Computed values

[r²SCAN+rVV10] BiAuAs (P213): volume per atom = 23.7 A^3/atom
[HSE06+D3] Hf2TeSH2Br2 (Pm): alloy formation enthalpy from the R3m parent compounds HfSHBr and HfTeHBr = 2.833 meV atom⁻¹
[r2SCAN] AgCa5(110) slab (P4/mmm), d_slab = 10.6 Å (remark: doubtful): density of electronic states g(E) within roughly 0.2 eV on either side of the Fermi level = 1.099 states/eV per atom
[r2SCAN] Ir3Ta(0001) slab (R-3m), d_slab = 17.8 Å: avg. NN distance r_NN = 2.689 Å, height difference between the highest and lowest nuclei in the film = 15.56 Å, separation of the closest pair of atoms = 2.623 Å
[r²SCAN+SOC] Al2In2PSb3 (P1), Sn atom occupying a Sb lattice site (site 2 of 3), 1 out of 12 (remark: doubtful: it includes the strain energy of another functional's geometry): substitution energy E_sub = 1.12 eV
[r2SCAN] Ba6O5F (C2/m), Se atom occupying an O lattice site (site 2 of 3), 1 out of 15: substitution energy E_sub = 2.33 eV
[PBEsol] TlHoS2 (R-3m) (remark: not the ground state): magnetic moment per atom = 0.98 μB/atom
[PBEsol] Co4Cr(001) slab (I4/m), d_slab = 3.4 Å (remark: doubtful: the cells may be in different spin or electronic states, so their differences needn't come from the stated change): vacuum work function = 4.81 eV
[SCAN+rVV10] ScLuB2O6 (R-3): volume per atom = 10.5 A^3/atom
[TASK] BaSr2In3, (101) film, about 8 Å thick ({310} on the underlying cubic axes): calculated electronic band gap = 0.00 eV
[HSE12s] Mg2Pd4Sn3, (001) film, about 9 Å thick ({0001} on the underlying hexagonal axes): density of electronic states g(E) within roughly 0.2 eV on either side of the Fermi level = 0.585 states/eV per atom
[LDA] Sn2BaTe3(110) slab (Pmc21), d_slab = 12.3 Å: ionization potential (IP) = 4.85 eV
[HSE06] Cr2Ti2CN3 (R-3m): density of electronic states g(E) within roughly 0.2 eV on either side of the Fermi level = 0.358 states/eV per atom, DOS spin polarization near E_F = 38.96 %, maximum site-projected spin moment = 2.398 μ_B
[optPBE-vdW] AlZn8Pt6(10-11) slab (R-3), d_slab = 11.7 Å (remark: doubtful: it includes the strain energy of another functional's geometry): surface formation energy = 1.22 J/m^2
[PBEsol] VTiO4(010) slab (P21/m), d_slab = 7.3 Å: E_vac − E_CBM = 5.04 eV
[r2SCAN] Zn2BeSeTe2(11-20) slab (P3m1), d_slab = 6.1 Å: surface formation energy = 0.36 J/m^2
[N12] KPtF6 (R-3), (11-20) surface, 3.7 Å film: density of electronic states g(E) within roughly 0.2 eV on either side of the Fermi level = 1.753 states/eV per atom
[r2SCAN] NbHfS2Te2 (P2/m), 2D slab, thickness 1 layer: density of electronic states g(E) within roughly 0.2 eV on either side of the Fermi level = 0.574 states/eV per atom
[PBEsol] Sc6GeTe3S2 (C2): formation enthalpy = -1.40 eV per atom
[PBEsol] Bi7SbP6Se2 (Cm): volume per atom = 25.2 A^3/atom
[r²SCAN+rVV10] AgAuF6 (P312), neutral F vacancy, 24-atom supercell, elemental reference states: formation energy = 1.68 eV
[HSE06] AgYSe2(001) slab (P-421m), d_slab = 4.3 Å: avg. NN distance r_NN = 2.750 Å, height difference between the highest and lowest nuclei in the film = 2.699 Å, separation of the closest pair of atoms = 2.750 Å
[BEEF-vdW] W3VS7Te (P1) (remark: doubtful): density of electronic states g(E) within roughly 0.4 eV on either side of the Fermi level = 0.410 states/eV per atom
[PBEsol] InTi4MgN2 (P-6m2), P atom occupying a N lattice site, 1 out of 8: density of electronic states g(E) within roughly 0.4 eV on either side of the Fermi level = 0.581 states/eV per atom
[r2SCAN] MnTaGe (P-62m), Nb atom occupying a Ta lattice site, 1 out of 9: density of electronic states g(E) within roughly 0.4 eV on either side of the Fermi level = 0.695 states/eV per atom, DOS spin polarization near E_F = -20.38 %, M_tot per cell = 25.31 μ_B, maximum site-projected spin moment = 3.100 μ_B
[HSE06] V4Rh (C2/m): density of electronic states g(E) within roughly 0.2 eV on either side of the Fermi level = 0.526 states/eV per atom
[PET-OMAD-S (machine-learned potential)] YSbS3(010) slab (P21/m), d_slab = 12.2 Å: surface formation energy = 0.58 J/m^2
[SCAN0] triclinic TaBiO4, Ge atom occupying an O lattice site (site 8 of 8), 1 out of 16: calculated widest gap in the density of states around E_F = 2.737 eV, calculated HOMO-LUMO gap = 2.737 eV; vs expt.: undoped TaBiO4 (P-1): band gap = 3.06 eV (powder, UV-vis diffuse reflectance)
[r2SCAN] GaZnAu2La(100) slab (I-4m2), d_slab = 6.5 Å: density of electronic states g(E) within roughly 0.2 eV on either side of the Fermi level = 0.624 states/eV per atom
[HSE06+D3(BJ)] Zr2Hf2S3Se5 (P1), neutral S vacancy (site 2 of 3), supercell of 48 atoms (remark: doubtful: the moment doesn't fit the electron count, so bands are partly filled on this k-mesh): calculated widest gap in the density of states around E_F = 0.417 eV, calculated HOMO-LUMO gap = 0.000 eV, M_tot per cell = 1 μ_B, maximum site-projected spin moment = 0.277 μ_B
[PBEsol] Ru2ZrSi2, slab model of the (100) surface, ~8 Å thick, indexed on the ordered crystal's axes, outermost Ru replaced by Pd: density of electronic states g(E) within roughly 0.2 eV on either side of the Fermi level = 0.754 states/eV per atom, DOS spin polarization near E_F = 3.86 %, maximum site-projected spin moment = 0.161 μ_B
[PBEsol+D3] Al4Se3SCl4 (P3m1) (remark: doubtful: it includes the strain energy of another functional's geometry): alloy formation enthalpy from the P3m1 parent compounds AlSCl and AlSeCl = 1.871 meV atom⁻¹